Simulation summary

| Compound | Space group | Theory | Remark | Result | measured |
|---|---|---|---|---|---|
| LiIrS₂O₈ | C2/m | r²SCAN | - | density 4.86 g/cm³; formation energy ΔEcp relative to the most competing phases 6 meV atom⁻¹; cohesive energy 4.49 eV atom⁻¹ | - |
| CsPt2Se3 | R-3m | DD-r2SCANH with spin-orbit coupling | - | excess of the smallest direct bandgap over the fundamental bandgap at the DD-r2SCANH level 0.00 eV | - |
| WCrF₆ | R-3 | r2SCAN+U | - | atomic volume 12.9 Å³ per atom | - |
| Cd₃K₂As₄ | Ibam | r2SCAN+rVV10 | the crystal is unstable | energy liberated on incorporation of O₂ 6.51 eV per molecule | - |
| MnSe | P-3m1 | r2SCAN+rVV10 | - | formation energy from the elements -0.86 eV atom⁻¹ | MnSe (Fm-3m): formation enthalpy -154.81 kJ/mol |
| NbLi₄S₂Cl₃ | P-6m2 | r2SCAN+rVV10 | - | density 3.07 g/cm³; formation energy ΔEcp relative to the most competing phases 23 meV atom⁻¹; cohesive energy 4.20 eV atom⁻¹ | - |
| Ta₂FeSe₆ | P-31m | HSE | - | calculated energy band gap 0.30 eV | - |
| SnSO4 | C2 | GGA-PBE | - | atomic volume 16.0 Å³ per atom | SnSO4 (Pnma): volume 13.87 Å³/atom (diffraction) |